First-principles data

1. RbTlAu2I4 in I222, No. 23: rev-vdW-DF2 E_form -0.8 eV atom⁻¹
2. Zr3O in R-3c: MS0 volume per atom 18 Å3/atom; vs experimental value: volume = 17.83 Å³/atom (diffraction)
3. Nb2O5 in Pmmn, No. 59: PBEsol (remark: doubtful: it includes the strain energy of another functional's geometry) E_form -2.7 eV atom⁻¹; vs experimental value: Nb2O5 (phase not stated): formation enthalpy = -1901 kJ/mol (298 K)
4. CaMg5P4 in P-3m1, No. 164: PBEsol bulk modulus 62 GPa
5. InAl2NP2 in Imm2, No. 44, under biaxial strain of +1.5% in the (001) plane: LDA total energy per atom referenced to zero strain 3.048 meV atom⁻¹, mean in-plane stress σ_∥ (positive = tensile) 1.849 GPa
6. Ag2PdSn in Amm2: PBEsol (remark: without LO-TO splitting) ω_max(Γ) 194 cm-1
7. CdSiN2 in I-42d, No. 122, at p = 6 GPa: r2SCAN calculated minimum direct energy gap 2.920 eV
8. PdNi3Si4 in Amm2, No. 38, +2% biaxial strain in (100), no Poisson relaxation: PBEsol bulk resistivity at room temperature 14 μΩ·cm
9. ScInAl2N4 in P-4m2, No. 115: r2SCAN lattice parameter along the a axis 3.281 Å, c-axis length 9.359 Å, mass density 4.446 g/cm^3, ⟨d_NN⟩ 1.971 Å, shortest bond length from In to its first coordination sphere 2.142 Å, maximum distance from In to its first-shell neighbors 2.142 Å
10. LuScCu2O4 in P-3m1, No. 164: MACE-MPA-0+D3(BJ) (machine-learned potential) elastic stiffness c44 9.17 GPa, ν_H 0.385, polycrystalline longitudinal sound velocity 5.394 km/s, transverse acoustic velocity v_T in polycrystalline form 2.330 km/s, Debye temperature derived from elastic moduli 328.6 K
11. Zn2Cd3S2Te3 in Imm2, No. 44: HLE17 calculated E_gap 1.3 eV
12. PbGe3Si in Imm2, No. 44: PBEsol near-Fermi-level density of states (DOS, window half-width ≈ 0.2 eV) 0.112 states/eV per atom, Voigt–Reuss–Hill shear modulus 29.89 GPa, E_VRH 76.44 GPa, ν_H 0.279, polycrystalline longitudinal sound velocity 4.050 km/s, transverse acoustic velocity v_T in polycrystalline form 2.244 km/s
13. YZrCu2Al2 in P-6m2: PET-MAD-S 1.6 (machine-learned potential) elastic stiffness c44 55.79 GPa, ν_H 0.244, polycrystalline longitudinal sound velocity 5.387 km/s, transverse acoustic velocity v_T in polycrystalline form 3.134 km/s, Debye temperature derived from elastic moduli 391.9 K
14. InTaO4 in I41md, No. 109: r2SCAN calculated E_gap 3.3 eV
15. Mg5SSe3Te in R3m: SevenNet-l3i5 (machine-learned potential) elastic stiffness c44 15.81 GPa, ν_H 0.313, polycrystalline longitudinal sound velocity 4.622 km/s, transverse acoustic velocity v_T in polycrystalline form 2.410 km/s, Debye temperature derived from elastic moduli 265.8 K
16. alpha-CF4 in C2/c, at 2 GPa: PET-OMAD-S+D3(BJ) (machine-learned potential) (remark: without LO-TO splitting) ω_max(Γ) 1263 cm-1
17. Bi4SSe3Te2 in R3m, No. 160: r2SCAN+D3(BJ) lowest zone-centre optic mode frequency (negative when imaginary) 15.97 cm-1
18. SrIn2I4 in C2/m, at 2 GPa: DD-r2SCANH+SOC calculated E_gap 3.1 eV
19. NbNi2 in Cmcm, No. 63: HSE06 (remark: doubtful) Debye temperature derived from elastic moduli 430.3 K
20. TiSi3C4 in Amm2, No. 38, under biaxial strain of -2% in the (001) plane: HSE06 calculated minimum direct energy gap 2.509 eV
21. Y2CuGa in Fm-3m, No. 225: HSE06 bulk modulus 70 GPa
22. FrLaO2 in P63/mmc: r2SCAN low-frequency dielectric constant 22
23. CoPd7 in I4/mmm: PBEsol transverse acoustic velocity v_T in polycrystalline form 2.483 km/s, Debye temperature derived from elastic moduli 343.1 K
24. LiSb3O4Br2 in Amm2, No. 38: PBEsol (remark: without LO-TO splitting) ω_max(Γ) 537 cm-1